Simulation summary

| compound | case | experiment | functional | result |
|---|---|---|---|---|
| K2NiF4-type distrontium ruthenate | - | a = 3.87, c = 12.74 Å, density = 5.911 g/cm³ (K2NiF4 type) | GGA-PBEsol | lattice constant a 3.833 Å; lattice constant c 12.72 Å; density 6.048 g/cm³; mean distance to the nearest neighbour 2.102 Å; shortest distance from Ru to its first shell of neighbours 1.917 Å; longest distance from Ru to its first shell of neighbours 2.066 Å |
| romarchite (tin monoxide) | +3% (001) biaxial strain | unstrained SnO (P4/nmm): a = 3.849, c = 4.894 Å (296 K, diffraction); unstrained SnO (tetragonal, P4/nmm): density = 6.446 g/cm³ (273 K) | rev-vdW-DF2 | lattice constant a 3.961 Å; lattice constant c 4.722 Å; density 6.039 g/cm³; mean distance to the nearest neighbour 2.275 Å; shortest distance from Sn to its first shell of neighbours 2.275 Å; longest distance from Sn to its first shell of neighbours 2.275 Å |